{"formula": "rhombohedral AlTe", "sg": "R3m", "case": "at 4 GPa", "xc": "HSE06+D3(BJ)", "calculated min. direct gap [eV]": 2.614}
{"formula": "monoclinic PbCl2", "sg": "P21/m", "case": "+0.5% biaxial strain in the (100) plane", "experimental value": "PbCl2 (Pnma): band gap 4.86 eV (probably a direct gap, at an unstated temperature, from optical spectra, on microcrystals embedded in NaCl)", "xc": "vdW-DF2", "calculated min. direct gap [eV]": 3.518}
{"formula": "defect chalcopyrite Ga2CdTe4", "xc": "AM05", "calculated min. direct gap [eV]": 1.126}
{"formula": "defect chalcopyrite Ga2MgSe4", "experimental value": "band gap 2.96 eV (defect chalcopyrite-like, tetragonal, powder, 300 K, UV-Vis-NIR diffuse reflectance)", "xc": "PBEsol+SOC", "calculated min. direct gap [eV]": 1.722}
{"formula": "tetragonal Hg2SnMgS4", "sg": "I-42m", "xc": "WC", "calculated min. direct gap [eV]": 1.328}
{"formula": "triclinic ScAsS3Se", "sg": "P1", "xc": "DD-RSH-CAM", "calculated min. direct gap [eV]": 2.266}
{"formula": "tetragonal AlN", "sg": "P42/mnm", "case": "-1.5% uniaxial strain along [110]", "experimental value": "AlN (F-43m): smallest direct gap 5.93 eV (film, spectroscopic ellipsometry)", "xc": "HLE16", "calculated min. direct gap [eV]": 4.833}
{"formula": "rhombohedral Al2BiLaO6", "sg": "R3", "case": "+2% biaxial strain in the (0001) plane", "xc": "HSE06 hybrid DFT", "calculated min. direct gap [eV]": 4.575}
{"formula": "Sc3In3GaN7", "sg": "R3m", "case": "+0.5% biaxial strain in the (0001) plane", "xc": "r2SCAN+D3(BJ)-ATM", "calculated min. direct gap [eV]": 1.375}
{"formula": "MgZrTeO6", "sg": "P312", "case": "+1% biaxial strain in the (11-20) plane", "xc": "HSE06 hybrid DFT", "calculated min. direct gap [eV]": 4.364, "strain energy per atom [meV/atom]": 1.307, "mean in-plane stress (negative in compression) [GPa]": 1.685}
{"formula": "matlockite (PbFCl)", "experimental value": "optical gap 4.59 eV (single crystal, transmission edge)", "xc": "RS-DDH", "calculated min. direct gap [eV]": 5.181}
{"formula": "rhombohedral Mg7Se2Te5", "sg": "R3m", "case": "+3.6% shear strain between [11-20] and [0001]", "xc": "SCAN+rVV10", "calculated min. direct gap [eV]": 2.339}